DFT results

* YInSe3 (space group R3m): PET-OMAD-S+D3(BJ) (machine-learned potential) volume 26.7 Å³/atom
* In5Sn2 (space group C2/m), +1.5% uniaxial strain along [100]: DFT-PBEsol volume 25.8 Å³/atom
* B2 SnTe: WC volume 27.7 Å³/atom; vs observed: SnTe (Fm-3m): volume = 31.55 Å³/atom (diffraction)
* ordered Mo0.5W2.5Ir2Ni (space group Cm), -2.4% (001) biaxial strain: DFT-PBEsol volume 13.9 Å³/atom